Calculated properties

r²SCAN gives Ag<sub>2</sub>NiO<sub>2</sub> (C2/m) a volume of 11.9 Å³/atom. As measured, it has a volume of 11.82 Å³/atom (diffraction).
r²SCAN gives Na<sub>2</sub>ReO<sub>4</sub> (I4/mmm) a volume of 12.5 Å³/atom.
r²SCAN gives RbCuAu<sub>4</sub> (P-6m2) a volume of 21.1 Å³/atom.
r2SCAN+D4 gives BiSb<sub>4</sub>Te<sub>2</sub> (P-3m1) a volume of 32.7 Å³/atom.
GGA-PBEsol gives Ta<sub>2</sub>CdC (R-3m) a volume of 15.2 Å³/atom.
r²SCAN predicts that CsZr14S12 (Cmmm) has a volume of 20.9 Å³/atom.
r²SCAN predicts that Ta2RuPtAlSb (R3m) has a volume of 18.9 Å³/atom.
r2SCAN+rVV10 gives Ag8Be4Sn2TaMoTe16 (P1) a volume of 29.3 Å³/atom.
r2SCAN+U+rVV10 gives CoAl2O4 (Fd-3m) a volume of 9.5 Å³/atom.
r2SCAN+U predicts that KMn<sub>2</sub>(PO<sub>4</sub>)<sub>3</sub> (R-3c) has a volume of 12.2 Å³/atom.
r²SCAN predicts that FeCr<sub>7</sub>N<sub>8</sub> (P2/m) has a volume of 8.9 Å³/atom.
r²SCAN predicts that NbO-type WN has a volume of 11.5 Å³/atom. Measurements on WN (P-6m2) find a volume of 10.23 Å³/atom (diffraction).
r2SCAN+U+rVV10 predicts that Hg<sub>2</sub>NiF<sub>6</sub> (P-3) has a volume of 11.8 Å³/atom.
r²SCAN gives Fe<sub>3</sub>Ni (P4/mmm) a volume of 11.6 Å³/atom.
r2SCAN+rVV10 predicts that CsLiY2Ge2S6 (R-3) has a volume of 27.1 Å³/atom.
r2SCANh gives K<sub>2</sub>Li<sub>3</sub>MnO<sub>4</sub> (I4<sub>1</sub>/acd) a volume of 13.3 Å³/atom.
r2SCAN+rVV10 gives SnSe2 (Pnma) a volume of 26.2 Å³/atom. In experiments on SnSe2 (P-3m1), the volume is 25.73 Å³/atom (diffraction).
r²SCAN predicts that MgNi<sub>2</sub>O<sub>3</sub>(O<sub>2</sub>) (Cmcm) has a volume of 12.8 Å³/atom.
r2SCAN+rVV10 predicts that RuC<sub>2</sub>O<sub>2</sub>I<sub>2</sub> (C2/c) has a volume of 23.2 Å³/atom.
r²SCAN predicts that TiRh<sub>6</sub>Be<sub>5</sub> (Cmmm) has a volume of 11.3 Å³/atom.
r²SCAN predicts that CoPdPt (R3m) has a volume of 14.0 Å³/atom.
r²SCAN gives FeCo<sub>3</sub>Al<sub>4</sub> (Im-3m) a volume of 11.3 Å³/atom.
HSEsol predicts that Mg<sub>4</sub>Te<sub>3</sub>S (Pmm2) has a volume of 30.0 Å³/atom.
r2SCAN+rVV10 predicts that PdRuTe<sub>4</sub> (P2<sub>1</sub>/c) has a volume of 23.2 Å³/atom.
r²SCAN gives Ba<sub>2</sub>YPd<sub>3</sub> (Cmcm) a volume of 28.0 Å³/atom.
r²SCAN gives Co2Ni (Immm) a volume of 10.6 Å³/atom.
r²SCAN gives PrO(NO<sub>3</sub>) (P-62c) a volume of 12.6 Å³/atom.
r²SCAN predicts that Hf<sub>5</sub>Sb<sub>3</sub>As (P6<sub>3</sub>/mcm) has a volume of 20.6 Å³/atom.
r²SCAN gives KHg<sub>4</sub>Ga<sub>5</sub>Se<sub>6</sub>S<sub>6</sub> (P1) a volume of 25.5 Å³/atom.
r²SCAN gives ScV<sub>17</sub>B<sub>36</sub> (P6/mmm) a volume of 7.9 Å³/atom.
r²SCAN predicts that SrCu (P6<sub>3</sub>/mmc) has a volume of 31.2 Å³/atom.
r²SCAN predicts that Pt<sub>3</sub>AgSn<sub>4</sub> (P6<sub>3</sub>/mmc) has a volume of 20.9 Å³/atom.